Simulation summary

When the (11-20) surface of Cs2HF in R-3m (4.3 Å film) is calculated with HSE06@PBE, the calculated smallest direct gap is 3.223 eV. We ran PBE on the (100) surface of HfTiO4 in C2/m (5.0 Å film) and found that its calculated smallest direct gap is 2.902 eV. We ran PBE on the (100) face of lautite (CuAsS) (film thickness 17.1 Å) (remark: doubtful: the gap is so narrow that the bands may be crossed or inverted) and found that its calculated smallest direct gap is 0.133 eV. When bulk Al2O3 (sapphire, R-3c) is measured, the band gap is 9.0 eV. We ran HSE06@PBE on the (100) face of theta-aluminium oxide in C2/m (film thickness 22.7 Å) and found that its calculated smallest direct gap is 6.551 eV. In the lab, bulk ZnSnO3 (R-3) shows an optical gap of 3.7 eV (at an unstated temperature, by optical absorption). We ran PBE on the (0001) face of ilmenite zinc tin trioxide (film thickness 19.1 Å) and found that its calculated smallest direct gap is 1.634 eV. Experiment gives CsMgCl3 (P63/mmc) a band gap of 8.5 eV. We ran PBE+D4 on hexagonal caesium magnesium chloride and found that its calculated smallest direct gap is 5.117 eV. Measurements on In0.5Ga0.5N (alloy, wurtzite, P63mc) find a band gap of 1.75 eV (film, 295 K, optical absorption). We ran PBEsol on the (010) face of ordered In0.5Ga0.5N in Cm (film thickness 10.1 Å) and found that its calculated smallest direct gap is 0.864 eV. We ran PBE+D3(BJ) on Al2B3As5 in R3m and found that its calculated smallest direct gap is 0.650 eV. In the lab, MoTe2 (P63/mmc) shows a smallest direct gap of 1.06 eV (spectroscopic ellipsometry). We ran LDA on 3R-molybdenum(IV) telluride and found that its calculated smallest direct gap is 1.068 eV. We ran WC on the (100) face of Li3PS2Se2 in P-42_1m (film thickness 15.4 Å) and found that its calculated smallest direct gap is 1.833 eV. When a 2D sheet of thallous fluoride-I (1-layer-thick film) is calculated with GLLB-SC, the calculated smallest direct gap is 6.404 eV. Experiment gives SnS2 (CdI2 type (C6), P-3m1) a smallest direct gap of 2.88 eV (direct transition, optical absorption). When 4H-stannic sulfide is calculated with HSE06@PBE, the calculated smallest direct gap is 2.206 eV. We ran LDA on a (001)-oriented film of caesium iodide (approximately 8 Å thick, with Rb on the outermost Cs sites) and found that its calculated smallest direct gap is 3.625 eV. We ran PBE0@PBE on InBPSb in P3m1 and found that its calculated smallest direct gap is 1.800 eV. When GeSb2Se2Te2 in R3m is calculated with HSEsol, the calculated smallest direct gap is 0.669 eV. We ran GLLB-SC on the (010) surface of Ge2N2O in Cmc21 (11.6 Å film) and found that its calculated smallest direct gap is 3.488 eV. Measurements on bulk Mg2Ge (fluorite, Fm-3m) find a smallest direct gap of 1.6 eV (Γ15 to Γ1 transition, from optical spectra). We ran rSCAN on the (111) face of antifluorite dimagnesium germanide in Fm-3m (film thickness 14.7 Å) and found that its calculated smallest direct gap is 1.248 eV. In the lab, La2O3 (C-form, Ia-3) shows an optical gap of 5.6 eV (film, onset of strong absorption, UV absorption edge). We ran PBE+D3 on the (0001) face of A-lanthanum(III) oxide (film thickness 18.1 Å) and found that its calculated smallest direct gap is 4.014 eV. We ran PBEsol on the (010) face of ZnHg2Te3 in Imm2 (film thickness 6.9 Å) and found that its calculated smallest direct gap is 0.970 eV. When the (010) face of gallium sesquitelluride in Cc (film thickness 14.2 Å) is calculated with RPBE, the calculated smallest direct gap is 0.505 eV. We ran PBEsol on the (11-20) face of AlInPSb in R3m (film thickness 4.2 Å) and found that its calculated smallest direct gap is 1.760 eV. We ran HSE06 on a 2D sheet of antimony tritelluride in R-3m (2-layer) and found that its calculated smallest direct gap is 0.612 eV. We ran r2SCAN on the (100) face of HPbOBr in Pnma (film thickness 3.6 Å) and found that its calculated smallest direct gap is 3.356 eV. We ran HSE06@PBE on a 2D sheet of 3R-molybdenum(IV) sulfide in R3m (2-layer) (remark: doubtful: the step to a band edge, which was taken from another method's bands, may not hold here) and found that its calculated smallest direct gap is 2.266 eV.